Calculated properties

Compound; Symmetry; Case; Method; Remark; Result; experiment
rutile-type SiO₂; -; -; PBEsol; doubtful; relative energy vs. the P3121 polymorph 59.09 meV/atom; -
NaCl-type AgCl; -; -; PBEsol; -; calculated smallest valence-to-conduction band gap at the same k-point 3.057 eV; smallest direct gap = 5.1 eV (roughly, at an unstated temperature, from the absorption edge)
NiOsAl₂; P4/mmm, No. 123; -; vdW-DF-C09; -; calculated band gap 0.00 eV; -
Hf₂CP; R3m, No. 160; -; r²SCAN+D3(BJ)-ATM; -; "electronic density of states near the Fermi level (within about 0.2 eV) 0.459 states/eV per atom; Fermi velocity averaged over the Fermi surface 4.086 10⁵ m/s"; -
CsCl-type RuSi; Pm-3m, No. 221; -; SevenNet-0 (machine-learned potential); -; volume per atom 12.7 Å3/atom; -
MgCdSe₂; P-4m2, No. 115; -; PBEsol; -; volume per atom 27.0 Å3/atom; -
fluorite-type TiH₂; -; -; r2SCAN; -; "electronic density of states near the Fermi level (within about 0.2 eV) 0.555 states/eV per atom; Fermi velocity averaged over the Fermi surface 1.968 10⁵ m/s"; -
BeSnS2; P-4m2; on the lattice of BeZnS2; PET-OMat-S (machine-learned potential); -; "elastic tensor component C11 80.79 GPa; elastic tensor component C12 112.0 GPa; elastic tensor component C13 134.3 GPa; elastic tensor component C33 110.1 GPa; elastic tensor component C44 -526.6 GPa"; -
wurtzite ZnO; -; -1% (0001) biaxial strain; HSE06@PBE; -; calculated smallest valence-to-conduction band gap at the same k-point 2.575 eV; unstrained ZnO (P63mc): band gap = 3.37 eV (300 K)
TiWGe₂; P4mm, No. 99; -; PBEsol; without LO-TO splitting; ω_max(Γ) 333 cm⁻¹; -
Sm-type Li; -; -; r2SCAN; -; "resistivity–mean free path product in the basal plane 9.643 10⁻¹⁶ Ω m²; ρλ along the c-axis 9.906 10⁻¹⁶ Ω m²"; -
KLiTe; P4/nmm; -; PBEsol; -; volume per atom 29.1 Å3/atom; volume = 30.12 Å³/atom (diffraction)
K₃Li₅S₄; P-43m, No. 215; -; PBEsol; doubtful: the cell and its end members may not have kept one structure; formation energy referenced to the Fm-3m phases of Li₂S and K₂S 219.5 meV/atom; -
zinc-blende SiGe; F-43m, No. 216; -; GFN1-xTB (tight binding); without LO-TO splitting; ω_max(Γ) 332 cm⁻¹; Si0.5Ge0.5 (diamond-type random alloy, Fd-3m): highest zone-centre phonon = 490 cm⁻¹ (film, 300 K, Raman scattering)
HfSiSe₄; I4₁/amd, No. 141; -; MACE-MPA-0 (machine-learned potential); -; volume per atom 25.8 Å3/atom; -
CsCl-type IrAl; -; at p = 10 GPa; PET-OMAD-S (machine-learned potential); without LO-TO splitting; ω_max(Γ) 315 cm⁻¹; -
CsCl-type LuAu; -; -; PBE; -; "electronic density of states near the Fermi level (within about 0.2 eV) 0.479 states/eV per atom; Fermi velocity averaged over the Fermi surface 7.144 10⁵ m/s; Drude plasma energy ħω_p averaged over directions 5.899 eV; direction-averaged ρλ 11.38 10⁻¹⁶ Ω m²"; -
B32 LiAl; -; uniaxially strained by -1.5% along [111]; PBE+D4; -; "electronic density of states near the Fermi level (within about 0.2 eV) 0.170 states/eV per atom; Fermi velocity averaged over the Fermi surface 5.473 10⁵ m/s; E_strained − E_unstrained 1.316 meV/atom; uniaxial stress (tension positive) -1.980 GPa"; -
B2 ZrRu; -; -; PBEsol; -; room-temperature resistivity 6.4 μΩ·cm; -
CdPbS2; P-4m2; on the lattice of CdHgS2; PBEsol; -; hole effective mass (harmonic mean over directions) 0.625 m0; -
B1 TaC; -; -; r2SCAN; doubtful; electronic density of states near the Fermi level (within about 0.4 eV) 0.292 states/eV per atom; -
antifluorite Na2S; Fm-3m; -; LDA; -; volume per atom 22.0 Å3/atom; volume = 23.39 Å³/atom (diffraction)
HfCd₃; I4/mmm, No. 139; -; r2SCAN; -; "resistivity–mean free path product in the basal plane 13.18 10⁻¹⁶ Ω m²; ρλ along the c-axis 10.50 10⁻¹⁶ Ω m²"; -
Cu₂Al₃; P-3m1, No. 164; +1% (0001) biaxial strain; WC; -; electronic density of states near the Fermi level (within about 0.2 eV) 0.263 states/eV per atom; -
zinc-blende CdTe; -; uniaxially strained by +0.8% along [110]; PBEsol; -; "mass density 5.811 g/cm^3; average nearest-neighbour interatomic distance 2.812 angstrom; distance from cadmium to the closest atom in its first coordination shell 2.812 angstrom; first-shell Cd bond distance (max.) 2.815 angstrom; average lateral strain -0.274 %"; unstrained CdTe (zincblende, F-43m): density = 5.87 g/cm³
VGeSi; I4mm, No. 107; -; PET-OMAD-S (machine-learned potential); without LO-TO splitting; ω_max(Γ) 339 cm⁻¹; -
B2 YRh; Pm-3m, No. 221; -; LDA; -; "electronic density of states near the Fermi level (within about 0.2 eV) 0.518 states/eV per atom; Fermi velocity averaged over the Fermi surface 4.891 10⁵ m/s; direction-averaged ρλ 14.16 10⁻¹⁶ Ω m²"; -
antifluorite Be₂C; -; -; GW (G₀W₀@PBE); -; calculated band gap 1.97 eV; -
ScCuS₂; P3m1, No. 156; -; rev-vdW-DF2; -; hole effective mass (harmonic mean over directions) 0.488 m0; -
zinc-blende GaSb; F-43m, No. 216; -2.4% (001) biaxial strain; PET-MAD-S 1.6 (machine-learned potential); -; volume per atom 28.2 Å3/atom; -
Pt2Ge3; P-3m1; -; PBEsol; -; volume per atom 17.6 Å3/atom; -
HfWSi; P3m1, No. 156; -; PBEsol; doubtful; room-temperature resistivity 68.3 μΩ·cm; -